Formula & Symmetry & System & Method & Result & experiment \\
\hline
ScTi4S5 & P-6m2 & - & DFT (r2SCAN) & volumetric mass density 4.26 g/cm^3; E_hull (compound itself excluded from the hull) 51 meV per atom; cohesive energy per atom 5.45 eV/atom; Fermi-level density of states 0.25 per eV per atom & - \\
AgGa5Te8 & P-42m, no. 111 & - & hybrid DFT (HSE06) & calculated band gap 1.02 eV & - \\
ScNiSi & P-62m, no. 189 & - & DFT (r2SCAN) & V/N 14.6 Å^3/atom & ScNiSi (Pnma): volume = 14.81 Å³/atom (diffraction) \\
HgHfO3 & R-3c, no. 167 & - & DFT (r2SCAN) & formation enthalpy -2.37 eV/atom & - \\
Mn6PtAu2 & Immm, no. 71 & - & DFT (r2SCAN) & maximum on-site magnetic moment 3.95 μB; magnetization 0.00 T; Fermi-level spin polarization magnitude 0.0 %; E(lowest non-FM order) − E(FM) -363 meV per magnetic atom & - \\
V2OF5 & C2 & - & r2SCAN+U & formation enthalpy -3.03 eV/atom & - \\
Cs2Na2Al3Cl13 & P1, no. 1 & - & r2SCAN+rVV10 & total magnetic moment per atom 0.00 μ_B/atom & - \\
La3Y3ScPd3 & P63mc & - & DFT (PBE) & formation enthalpy -0.52 eV/atom & - \\
Tl2InNbTe4 & I-42m, no. 121 & - & r2SCAN+rVV10 & V/N 34.8 Å^3/atom & - \\
Heusler YbNi2Sn & - & - & DFT (r2SCAN) & formation enthalpy -0.33 eV/atom & - \\
Li5Zn2P3 & Imm2, no. 44 & - & LAK & volumetric mass density 2.88 g/cm^3; E_hull (compound itself excluded from the hull) 25 meV per atom & - \\
KNiF2 & P4/mmm, no. 123 & start: HSE06 & spin-polarised G0W0@HSE06 & separation between the conduction band edge and the lowest unoccupied d level in G₀W₀ starting from HSE06 0.00 eV & - \\
TaNi3 & Pmmn & - & DFT (PBE) & total magnetic moment per atom 0.00 μ_B/atom & - \\
CsIO3 & R3m, no. 160 & - & hybrid DFT (HSE06) & calculated direct band gap 4.11 eV & band gap = 4.2 eV (powder) \\
RuBi4I2 & I4/m, no. 87 & - & r2SCAN+rVV10 & total magnetic moment per atom 0.00 μ_B/atom & - \\
Ag2HgSnS4 & Pmn21 & - & DFT (PBE) & total magnetic moment per atom 0.00 μ_B/atom & - \\